When Ba2TiMnO6 (space group Fm-3m) is calculated with DFT (PBEsol) (remark: not the ground state), the largest spin moment on one atom is 2.355 μB.

Experimentally, FeLiPO4 (Pnma) has an ordered moment of 4.09 μB (olivine, orthorhombic, for Fe, quoted from earlier work). We ran PBE0 on olivine FeLiPO4 (remark: not the ground state) and found that its largest spin moment on one atom is 3.699 μB.